With HSE06@PBE, we obtain for the (0001) surface of low quartz (silicon dioxide) (9.1 Å thick film) a theoretical E_g of 5.54 eV. When bulk SiO2 (hexagonal, P3121) is measured, the band gap is 8.9 eV (direct).
Calculations on monoclinic TiHfGe2 (No. 11) with DFT-PBEsol yield a theoretical E_g of 0.00 eV.
Calculations on a sheet of epsilon-InSe (P-6m2) (3 layers) with optB86b-vdW yield a theoretical E_g of 0.75 eV. Measurements on InSe (P-6m2) find an optical gap of 1.9 eV (film, 2 layers, 300 K, photoluminescence).
With DFT-PBE, we obtain for LaYNb2O8 (C2) a theoretical E_g of 3.61 eV.